First-principles data

At the HSE06+D3 level, Si2HCl5 (P21/c) (+2.4% [001] uniaxial strain) shows a volume per atom of 29 Å3/atom.
According to PBEsol, HgAg2GeSe2Te2 (P1) has a volume per atom of 29 Å3/atom.
At the r2SCAN level, ferric oxide (Fe2O3) (Ia-3) (remark: doubtful) shows a volume per atom of 11 Å3/atom. In the lab, Fe2O3 (R-3c) shows a volume of 10.06 Å³/atom (diffraction).
At the SevenNet-0 (machine-learned potential) level, Cs2SeS2 (Cmc21) (-1% [001] uniaxial strain) shows a volume per atom of 38 Å3/atom.